{"formula": "ZrGeSi2O8", "sg": "No. 156", "xc": "PBEsol", "average volume per atom [Å^3/atom]": 21}
{"formula": "TaBiCa2O6", "sg": "No. 123", "xc": "PBEsol", "average volume per atom [Å^3/atom]": 15}
{"formula": "In3As2Sb", "sg": "I-4m2", "xc": "r2SCAN", "average volume per atom [Å^3/atom]": 31}
{"formula": "CuV2S4", "sg": "Fd-3m", "case": "at 3 GPa", "xc": "PBEsol", "remark": "doubtful: the run may have ended in a false, metastable or unconverged electronic or spin state", "average volume per atom [Å^3/atom]": 16}
{"formula": "Nb5C2N3", "sg": "No. 166", "xc": "r2SCAN", "average volume per atom [Å^3/atom]": 11}
{"formula": "Al2CTe", "sg": "No. 160", "case": "-3% uniaxial strain along [1-100]", "xc": "PBE", "average volume per atom [Å^3/atom]": 19}
{"formula": "ZnCd2MgS4", "sg": "No. 156", "xc": "PBEsol", "average volume per atom [Å^3/atom]": 23}
{"formula": "NbTaAsP", "sg": "No. 8", "case": "-0.75% biaxial strain in the (010) plane", "xc": "PBE", "average volume per atom [Å^3/atom]": 17}
{"formula": "matlockite-type BaFI", "case": "-2.25% uniaxial strain along [110]", "xc": "PBE+D3(BJ)", "remark": "doubtful: it relaxed to a cell whose proportions differ from the given one's by over 8%", "average volume per atom [Å^3/atom]": 29, "lab value": "unstrained BaFI (P4/nmm): volume 28.74 Å³/atom (diffraction)"}
{"formula": "ordered Ge0.5Si0.5O2", "sg": "No. 150", "xc": "rigid-ion Morse (force field)", "average volume per atom [Å^3/atom]": 18}
{"formula": "Ni2LiSi3", "sg": "No. 141", "xc": "PBE", "average volume per atom [Å^3/atom]": 12}
{"formula": "ZrHfBa2O6", "sg": "No. 123", "case": "+2.25% uniaxial strain along [001]", "xc": "PBE", "average volume per atom [Å^3/atom]": 15}
{"formula": "cubic lanthanum aluminate", "case": "+1.5% biaxial strain in the (110) plane", "xc": "PBEsol", "average volume per atom [Å^3/atom]": 11, "lab value": "unstrained LaAlO3 (Pm-3m): volume 11.08 Å³/atom (diffraction)"}
{"formula": "ordered Hf0.5Ti0.5O2", "sg": "No. 115", "xc": "LDA", "average volume per atom [Å^3/atom]": 10}
{"formula": "GaB3As2Sb2", "sg": "No. 156", "xc": "PBEsol", "average volume per atom [Å^3/atom]": 18}
{"formula": "TaAgK2S4", "sg": "No. 70", "xc": "r2SCAN", "average volume per atom [Å^3/atom]": 28, "lab value": "volume 27.69 Å³/atom (diffraction)"}